When HgInGa4Te8 [P-42m] is calculated with GGA-PBEsol, the computed band gap is 0.00 eV.
We ran HSE06 on HfCr2N [Amm2] (remark: doubtful) and found that its computed band gap is 0.00 eV.
When Ce2O2Cl5 [Cmmm] (-1.5% biaxial strain in the (010) plane) is calculated with HSE06, the computed band gap is 0.00 eV.
When NaCu2VS4 [P-42m] is calculated with HSE06, the computed band gap is 1.98 eV.
When HfSeTe [I2_12_12_1] is calculated with r²SCAN, the computed band gap is 1.50 eV.
When InSc2CSn [P4/mmm] is calculated with LAK, the computed band gap is 0.00 eV.
We ran DSH on CdNb2O6 [C2/m] (biaxial ε∥ = -3.6%, (001) plane) and found that its computed band gap is 6.01 eV.
When C8H18N2Te4 [C2/m] is calculated with r2SCAN+D3(BJ), the computed band gap is 0.90 eV.
We ran HSE06 on ilmenite LiNbO3 and found that its computed band gap is 5.61 eV. In the lab, LiNbO3 (R3c) shows an optical gap of 3.95 eV (taking the gap as indirect, at an unstated temperature, by optical absorption, on a near-stoichiometric single crystal).
When ErFeGa5 [P4/mmm] is calculated with GGA-PBEsol, the computed band gap is 0.00 eV.
When GdPd2Si2 [I4/mmm] is calculated with HSE03, the computed band gap is 0.00 eV.
When SnPSe [Pnna] (-3% biaxial strain in the (001) plane, other dimensions held) is calculated with N12-SX, the computed band gap is 2.01 eV.
When C6H14S5 [C2] (pressurized to 3 GPa) is calculated with rVV10, the computed band gap is 3.24 eV.
We ran LDA+SOC on Ti5Se4 [I4/m] (pressurized to 2.5 GPa) and found that its computed band gap is 0.00 eV.
When pyrochlore La2Sn2O7 (uniaxial ε_[110] = +3%, ε⊥ = 0) is calculated with GW (G₀W₀@r2SCAN), the computed band gap is 4.28 eV. When unstrained La2Sn2O7 (pyrochlore, Fd-3m) is measured, the band gap is 4.3 eV.
When ordered GeS0.25Te0.75 [R3m] (biaxial ε∥ = +0.5%, (0001) plane) is calculated with OFR2, the computed band gap is 0.15 eV.